cadmium chloride (CdCl2), 2D sheet, 2L, parallel, top-layer Cl over bottom-layer Cd by HSE03 -> computed band gap 4.93 eV
MoSSe, 2D sheet by PBE+D3(BJ) -> formation energy -0.73 eV/atom
TaHfZr2Ge4 [Pmmm], superlattice with 1/1 periodicity by PET-MAD-S 1.6 (machine-learned potential) -> volume 18.2 Å³/atom
SnSSe [C2/m] by PBE+D3(BJ) -> formation energy -0.45 eV/atom
MoSeTe, sheet, two layers, turned 180°, Te over Mo by revPBE (remark: doubtful) -> electron affinity 4.69 eV
ordered InAs0.25P0.25Sb0.5 [P-42m], superlattice with 1/1 periodicity by SCAN -> computed band gap 0.00 eV
SrPtAl [P-6m2] by PBEsol -> computed band gap 0.00 eV
Ni2BC [Pbcm], superlattice with 2/2 periodicity by PBE -> density of states within about 0.4 eV of the Fermi level 0.459 states/eV per atom
gallium antimonide (GaSb), 2D sheet, parallel-stacked bilayer, Sb on top of Sb by r²SCAN -> work function 4.45 eV
PbSnGe2P2As2 [Cm], superlattice with 1/1 periodicity by PET-OMat-S (machine-learned potential) -> volume 22.6 Å³/atom
CsKNa2Au4 [Pmmm], 2 + 2 superlattice by PBEsol -> volume 25.8 Å³/atom
NiMnInAl [P4/mmm], superlattice with 2/2 periodicity by PBE -> formation energy -0.18 eV/atom
fcc iridium by LDA (VWN) -> density of states within about 0.4 eV of the Fermi level 0.929 states/eV per atom, Drude plasma energy (mean over directions) 10.74 eV, resistivity times mean free path, ρλ (mean over directions) 3.665 10⁻¹⁶ Ω m²; vs observed: Ir (Fm-3m): product of resistivity and mean free path 3.8 10⁻¹⁶ Ω m² (film, 295 K, by Fuchs' model, Fuchs-Sondheimer fit of resistivity against thickness)
ordered Hf0.5Zr0.5Br1.5Cl1.5 [P-62m], superlattice with 2/2 periodicity by PBE+D3(BJ) -> formation energy -1.72 eV/atom
Mg6O4SeS [P-3m1], 1 + 1 superlattice by PBEsol -> density 3.609 g/cm³, mean distance to the nearest neighbour 2.260 Å, lattice constant a 3.243 Å, lattice constant c 16.20 Å, mean distance from S to its 6 nearest neighbours 2.460 Å, mean distance from Se to its 6 nearest neighbours 2.584 Å
tetragonal PTO by PBE (remark: doubtful) -> mean electron effective mass 1.05 m_e
MoGeSi [Cmcm] by r²SCAN -> density of states within about 0.4 eV of the Fermi level 0.129 states/eV per atom
ZnGaSb [F-43m] by MACE-MPA-0 (machine-learned potential) -> volume 24.1 Å³/atom
ZrSSe, 2D sheet, 2L, parallel, top-layer S over bottom-layer Zr by PET-OMAD-S+D3(BJ) (machine-learned potential) -> binding energy of the two layers 0.607 J/m²
ordered In0.5Ga0.5Se, 2D sheet, bilayer, 180° twist, Se on top of Se by PBE+D3(BJ) (remark: doubtful) -> ionization energy 5.83 eV
NaCl-type silver chloride by PBEsol -> volume 20.2 Å³/atom; vs observed: volume 21.33 Å³/atom (diffraction)
gallium phosphate (GaPO4) [I-4] by HSE06@PBE -> computed band gap 6.75 eV; vs observed: GaPO4 (P3121): band gap 7.1 eV
WSeTe, 2D sheet, 2L, parallel, top-layer Se over bottom-layer W by optB86b-vdW (remark: doubtful) -> electron affinity 3.34 eV
BiSbSe3, 2D sheet, bilayer, one layer rotated by 180°, Se directly above Sb by PBE+D4 -> binding energy of the two layers 0.364 J/m²
ordered Zr0.5Ti0.5CrN2 [P4/mmm], superlattice with 2/2 periodicity by PET-OMat-S (machine-learned potential) -> formation energy -1.06 eV/atom
manganese disulfide (MnS2), 2D sheet, bilayer, one layer rotated by 180°, S directly above Mn by PBE+D3(BJ) -> net magnetic moment 0.96 μB/atom
KNaTaNbO6 [R3], 2 + 2 superlattice by BLYP (remark: doubtful) -> computed band gap 2.15 eV
MoNbS4 [Cm] by optB88-vdW -> density of states within about 0.4 eV of the Fermi level 0.541 states/eV per atom
CdSiSeTe2, 2D sheet, 2L, parallel, top-layer Te over bottom-layer Si by PBEsol (remark: doubtful) -> density of states within about 0.2 eV of the Fermi level 0.374 states/eV per atom
ordered GaSb0.75As0.25 [Cm] by LDA -> volume 26.4 Å³/atom
MoTe2, sheet, two layers, turned 180°, Te over Mo by LDA -> electron affinity 4.05 eV
CuNiPt [P3m1] by PET-OMat-S (machine-learned potential) -> formation energy -0.03 eV/atom